Crystal	Space group	Case	expt.	Theory	Remark	Result
wurtzite InP	-	Sb<sub>P</sub> center, 1 in 18	InP (P63mc): band gap 1.42 eV (nanostructure, 300 K, photoluminescence)	DD-PBE0	-	calculated largest eigenvalue gap in the neighborhood of the Fermi level 1.055 eV; calculated energy gap between occupied and unoccupied states 1.055 eV
HfGeO4	I41/a	-	-	DSH	-	calculated largest eigenvalue gap in the neighborhood of the Fermi level 7.454 eV; calculated energy gap between occupied and unoccupied states 7.454 eV
rhombohedral ScLaB<sub>2</sub>O<sub>6</sub>	R-3	Y<sub>La</sub> center, 1 in 4	-	WC	-	calculated largest eigenvalue gap in the neighborhood of the Fermi level 4.611 eV; calculated energy gap between occupied and unoccupied states 4.611 eV
cubic CrSbSe	P2<sub>1</sub>3	-	-	HSE	-	calculated largest eigenvalue gap in the neighborhood of the Fermi level 0.957 eV; calculated energy gap between occupied and unoccupied states 0.957 eV; maximum atom-resolved spin moment 3.279 Bohr magnetons
triclinic CaB<sub>2</sub>O<sub>4</sub>	P1	V<sub>O</sub><sup>0</sup> center (site 2 of 4), 28-atom cell	-	HSE	-	calculated largest eigenvalue gap in the neighborhood of the Fermi level 5.714 eV; calculated energy gap between occupied and unoccupied states 5.714 eV
tetragonal SnGe<sub>2</sub>Si<sub>5</sub>	P-42m	Ge<sub>Si</sub><sup>0</sup> center (next to 4 Si), 32-atom cell	-	HSE	-	calculated largest eigenvalue gap in the neighborhood of the Fermi level 0.733 eV; calculated energy gap between occupied and unoccupied states 0.733 eV
Ag3NbSe2Te2	Cmm2	Cd substituting for Ag (site 2 of 2), 1 in 12	-	revPBE0	doubtful	calculated largest eigenvalue gap in the neighborhood of the Fermi level 1.044 eV
TiGeO4	Cm	neutral O vacancy (site 1 of 8), 36-atom cell	-	optB86b-vdW	-	calculated largest eigenvalue gap in the neighborhood of the Fermi level 2.047 eV; calculated energy gap between occupied and unoccupied states 2.047 eV
orthorhombic Cu<sub>3</sub>PSe<sub>4</sub>	Pmn2<sub>1</sub>	-	band gap 1.35 eV (optical band gap)	HSE	-	calculated largest eigenvalue gap in the neighborhood of the Fermi level 1.083 eV; calculated energy gap between occupied and unoccupied states 1.083 eV
tetragonal beryllium oxide BeO	P4<sub>2</sub>/mnm	As<sub>O</sub> center, 1 in 16	undoped BeO (P63mc): band gap 10.6 eV	LC-ωPBE	doubtful	calculated largest eigenvalue gap in the neighborhood of the Fermi level 7.341 eV
rhombohedral barium nickel oxide Ba<sub>6</sub>Ni<sub>5</sub>O<sub>15</sub>	R32	Co<sub>Ni</sub> center (site 3 of 3), 1 in 5	-	HSE	doubtful	calculated largest eigenvalue gap in the neighborhood of the Fermi level 1.625 eV
tetragonal GaIn<sub>2</sub>P<sub>2</sub>As	I-4m2	Sn<sub>Ga</sub> center, 1 in 5	-	HSE	-	calculated largest eigenvalue gap in the neighborhood of the Fermi level 0.876 eV; calculated energy gap between occupied and unoccupied states 0.000 eV
K2NaYI6	R3, rhombohedral	-	-	ωB97X	-	calculated largest eigenvalue gap in the neighborhood of the Fermi level 9.064 eV; calculated energy gap between occupied and unoccupied states 9.064 eV
chalcopyrite AlAgSe<sub>2</sub>	-	C<sub>Se</sub> center, 1 in 16	undoped AlAgSe2 (I-42d): band gap 2.55 eV	HISS	-	calculated largest eigenvalue gap in the neighborhood of the Fermi level 1.584 eV; calculated energy gap between occupied and unoccupied states 1.064 eV
CdGa2Se2Te2	C2	-	-	HSE	-	calculated largest eigenvalue gap in the neighborhood of the Fermi level 1.902 eV; calculated energy gap between occupied and unoccupied states 1.902 eV
orthorhombic Ga<sub>4</sub>P<sub>3</sub>As	Cmc2<sub>1</sub>	V<sub>As</sub><sup>0</sup> center, 32-atom cell	GaP0.75As0.25 (alloy, F-43m): band gap 2.12 eV (300 K, indirect, single-crystal epitaxial film, optical measurement)	DD-PBE0	-	calculated largest eigenvalue gap in the neighborhood of the Fermi level 0.617 eV; calculated energy gap between occupied and unoccupied states 0.000 eV
cubic beryllium zinc selenide BeZn<sub>3</sub>Se<sub>4</sub>	P-43m	Cl<sub>Se</sub> center, 1 in 16	-	GGA-PBEsol	-	calculated largest eigenvalue gap in the neighborhood of the Fermi level 1.533 eV; calculated energy gap between occupied and unoccupied states 0.000 eV
trigonal Zn<sub>5</sub>CdS<sub>4</sub>Te<sub>2</sub>	P3m1	Te<sub>Zn</sub><sup>0</sup> center (site 4 of 5), 36-atom cell	-	DD-RSH-CAM+SOC	-	calculated largest eigenvalue gap in the neighborhood of the Fermi level 1.196 eV; calculated energy gap between occupied and unoccupied states 1.196 eV
zinc-blende BeSe	F-43m	Ge substituting for Se, 1 in 27	undoped BeSe (F-43m): band gap 4.2 eV	mBJ	-	calculated largest eigenvalue gap in the neighborhood of the Fermi level 1.638 eV; calculated energy gap between occupied and unoccupied states 0.000 eV
trigonal Pt<sub>3</sub>Zr<sub>2</sub>S<sub>5</sub>Se<sub>5</sub>	P3m1	Te<sub>Se</sub> center (site 5 of 5), 1 in 15	-	r2SCAN+D3(BJ)	-	calculated largest eigenvalue gap in the neighborhood of the Fermi level 0.324 eV; calculated energy gap between occupied and unoccupied states 0.324 eV
tetragonal CuBS<sub>2</sub>	I-42d	Hg<sub>Cu</sub> center, 1 in 8	CuBS2 (I-42d): optical gap 3.61 eV (at an unstated temperature, by diffuse reflectance, on a powder)	rMS-RPBEl	-	calculated largest eigenvalue gap in the neighborhood of the Fermi level 1.449 eV; calculated energy gap between occupied and unoccupied states 0.000 eV
Zn3Ga2Ge3N8	P-4	-	-	M08-HX	-	calculated largest eigenvalue gap in the neighborhood of the Fermi level 5.912 eV; calculated energy gap between occupied and unoccupied states 5.912 eV
hexagonal TiZnO<sub>3</sub>	-	Ir<sub>Ti</sub> center, 12.5% Ir	undoped TiZnO3 (R-3): band gap 3.06 eV	HSE	-	calculated largest eigenvalue gap in the neighborhood of the Fermi level 1.645 eV; calculated energy gap between occupied and unoccupied states 1.608 eV; total magnetization of the cell 1 Bohr magnetons; maximum atom-resolved spin moment 0.717 Bohr magnetons
orthorhombic SrSnO3	Pnma	In substituting for Sn, 1 in 8	undoped SrSnO3 (perovskite, Pnma): optical gap 4.06 eV	HSE	-	calculated largest eigenvalue gap in the neighborhood of the Fermi level 3.594 eV; calculated energy gap between occupied and unoccupied states 0.000 eV
monoclinic magnesium cadmium mercury telluride Mg<sub>2</sub>Cd<sub>2</sub>HgTe<sub>5</sub>	C2	-	-	HSE	-	calculated largest eigenvalue gap in the neighborhood of the Fermi level 1.838 eV; calculated energy gap between occupied and unoccupied states 1.838 eV
monoclinic Li<sub>3</sub>H<sub>3</sub>N<sub>2</sub>	Pm	V<sub>N</sub><sup>0</sup> center (4-fold site), 32-atom cell	-	r2SCANh	doubtful: a missing or small moment may come from starting with too little spin, or none	calculated largest eigenvalue gap in the neighborhood of the Fermi level 2.465 eV; calculated energy gap between occupied and unoccupied states 0.000 eV; total magnetization of the cell 0.000 Bohr magnetons; maximum atom-resolved spin moment 0.000 Bohr magnetons
Sr2CdO3	Immm	neutral Cu interstitial, 30-atom cell	-	HSE	-	calculated largest eigenvalue gap in the neighborhood of the Fermi level 2.981 eV; calculated energy gap between occupied and unoccupied states 0.000 eV
RbEuS2O8	C2/c	neutral S vacancy, 48-atom cell	-	HSE	-	calculated largest eigenvalue gap in the neighborhood of the Fermi level 2.945 eV; calculated energy gap between occupied and unoccupied states 0.399 eV; total magnetization of the cell 24 Bohr magnetons; maximum atom-resolved spin moment 6.022 Bohr magnetons
monoclinic Zn<sub>5</sub>BeS<sub>3</sub>Se<sub>3</sub>	Cm	As<sub>S</sub> center (site 2 of 3), 1 in 9	-	HSE	-	calculated largest eigenvalue gap in the neighborhood of the Fermi level 1.868 eV; calculated energy gap between occupied and unoccupied states 0.633 eV; total magnetization of the cell 1 Bohr magnetons; maximum atom-resolved spin moment 0.281 Bohr magnetons
Cs2ZnP2Se6	P-1, triclinic	-	-	DD-RSH-CAM	-	calculated largest eigenvalue gap in the neighborhood of the Fermi level 3.565 eV; calculated energy gap between occupied and unoccupied states 3.565 eV
Ti2PtNiSi2	R3m	Ta substituting for Ti (10-fold site), 1 in 8	-	SG4	-	calculated largest eigenvalue gap in the neighborhood of the Fermi level 0.836 eV; calculated energy gap between occupied and unoccupied states 0.000 eV
triclinic Al<sub>2</sub>GaN<sub>2</sub>P	P1	-	-	PBE0	-	calculated largest eigenvalue gap in the neighborhood of the Fermi level 1.334 eV; calculated energy gap between occupied and unoccupied states 1.334 eV